Q: What does DFT (PBE) give for a substitutional Fe impurity at the Mo site in a sheet of MoSe₂ (molybdenum diselenide) (25% Fe doping)?
A: The height difference Δz between the highest and lowest atoms is 3.373 angstrom, the average nearest-neighbor distance at the 6-coordinate dopant site is 2.477 angstrom and the ΔA_atom/A_atom is 0.460 %.

Task: estimate the rev-vdW-DF2 result for a substitutional Al impurity at the Sn site in ordered Sn₀.₅Ge₀.₅Se₂ (P3̄m1, no. 164) (site fraction 1/4).
Answer: ΔE_sub -0.8 eV

Task: estimate the DFT (LDA) result for TaSbNbAsO₁₀ (Amm2, no. 38).
Answer: formation energy per atom -2.1 eV atom⁻¹

Task: estimate the DFT (PBEsol) result for a substitutional W impurity at the Ta site (site 1 of 3) in zirconium tantalum carbide Zr₂Ta₅C₇ (P1̄, no. 2) (site fraction 1/10).
Answer: D(E) averaged from about 0.4 eV below to about 0.4 eV above E_F 0.301 states/eV per atom

Task: estimate the MACE-MPA-0 (machine-learned potential) result for the protactinium sulfide PaS₂ (Fm3̄m, no. 225).
Answer: volume per atom 23 Å^3/atom

Q: What does DFT (PBEsol) give for Si6Sn3GeC2 (P3) (remark: doubtful)?
A: The average electron effective mass is 0.35 m₀.

Q: What does DFT (PBEsol) give for a (112̄0) slab of NaBiS₂ (sodium bismuth sulfide) (R3̄m, no. 166) (film 6.1 angstroms in thickness)?
A: The calculated energy band gap is 0.5 eV.
In the lab, NaBiS2 (alloy, Fm-3m) shows a band gap of 1.4 eV (nanostructure, optical absorption).

Q: What does DFT (PBEsol) give for a (111)-oriented film of Au (gold) (thickness ≈ 12 Å, Pd substituted for the outermost Au)?
A: The average nearest-neighbor distance is 2.789 angstrom, the height difference Δz between the highest and lowest atoms is 9.058 angstrom and the first-neighbor distance from a substitutional site to the film's host atoms is 2.770 angstrom.

Q: What does DFT (LDA) give for a substitutional Nb impurity at the Ti site in a sheet of cadmium titanium chloride CdTiCl₆ (site fraction 1/4) (remark: doubtful: it includes the strain energy of another functional's geometry)?
A: The ΔE_sub is 1.8 eV.

Q: What does DFT (PBEsol) give for a neutral missing Co atom in cobalt nickel germanide CoNiGe₄ (R3̄m, no. 166) (24-atom simulation cell, with respect to the elemental phases)?
A: The formation energy is 1.5 eV.

Task: estimate the HSE06@PBE result for a sheet of In2Ga4Se3Te2S.
Answer: calculated energy band gap 2.6 eV

Q: What does DFT (PBE) give for a substitutional N impurity at the O site (4-fold site) in hafnium zirconium titanium oxide Hf₂ZrTiO₈ (P4̄2m, no. 111) (site fraction 1/16)?
A: The net spin magnetisation per cell is 1 μ_B and the max. atomic spin moment m_s is 0.345 μ_B.

Q: What does DFT (PBE) give for the yttrium scandium indium nitride YScIn₂N₄ (Cm, no. 8) (remark: doubtful)?
A: The mean high-frequency relative permittivity is 9.935 and the directionally averaged long-wavelength refractive index is 3.152.

Q: What does HSE06@PBE give for a RbBSe₃(001) slab (P2₁/c, no. 14) (film 11.9 angstroms in thickness)?
A: The calculated smallest direct gap is 2.549 eV.

Task: estimate the LDA (VWN) result for an ordered Sc₀.₅Al₀.₅N(110) slab (P4/mmm, no. 123) (film 8.6 angstroms in thickness) (remark: doubtful: it includes the strain energy of another functional's geometry).
Answer: surface energy per unit area 1.3 J m-2

Q: What does DFT (PBEsol) give for a (100)-oriented film of TiSi (titanium monosilicide) (thickness ≈ 11 Å, Zr substituted for the outermost Ti)?
A: The average nearest-neighbor distance is 2.647 angstrom, the height difference Δz between the highest and lowest atoms is 9.433 angstrom and the first-neighbor distance from a substitutional site to the film's host atoms is 2.734 angstrom.

Q: What does DFT (LDA) give for a substitutional Si impurity at the N site (site 2 of 6) in ordered Ga₀.₈₇₅Al₀.₁₂₅N (Cm, no. 8) (site fraction 1/24)?
A: The net spin magnetisation per cell is 1 μ_B and the max. atomic spin moment m_s is 0.435 μ_B.

Q: What does DFT (PBE) give for a NaCl-type yttrium monoselenide(001) slab (film 8.5 angstroms in thickness)?
A: The vacuum work function is 2.7 eV.

Task: estimate the DFT (r2SCAN) result for a neutral missing N atom (next to 1 Al, 1 Mo and 4 W) in tungsten aluminum molybdenum nitride W₃AlMo₂N₆ (Cm, no. 8) (36-atom simulation cell, with respect to the elemental phases) (remark: doubtful: it includes the strain energy of another functional's geometry).
Answer: formation energy 2.3 eV

Task: estimate the rVV10 result for a two-dimensional crystal of SnGeSb₄Te₈ (Cm, no. 8) (2-layer) (remark: doubtful).
Answer: vacuum work function 4.5 eV

Q: What does DFT (PBEsol) give for Cd substituting for Cu in Ca2CuGe (Amm2) (25% Cd)?
A: The D(E) averaged from about 0.4 eV below to about 0.4 eV above E_F is 0.639 states/eV per atom.

Q: What does PET-OMat-S (machine-learned potential) give for a substitutional Hf impurity at the Zr site (site 1 of 2) in zirconium tungsten carbide Zr₄WC₅ (R3̄m, no. 166) (site fraction 1/16)?
A: The ΔE_sub is -0.2 eV.

Task: estimate the DFT (PBE) result for Al substituting for Mg in rutile MgF2 (P42/mnm) (1 in 8).
Answer: calculated largest E_g near the Fermi energy 6.480 eV and calculated HOMO-LUMO energy gap ΔE_HL 0.000 eV
In the lab, undoped MgF2 (P42/mnm) shows a band gap of 12.2 eV.

Q: What does DFT (PBEsol) give for the (010) surface of NbSb2 (C2/m) (7.2 Å film)?
A: The average nearest-neighbor distance is 2.785 angstrom, the vertical distance between the film's topmost and bottommost nuclei is 5.670 angstrom and the smallest interatomic separation is 2.736 angstrom.